Mg3(BO3)2 [R-3c] by r2SCAN -> average volume per atom 9 A^3/atom [measured: Mg3(BO3)2 (Pnnm): volume = 9.29 Å³/atom (diffraction)]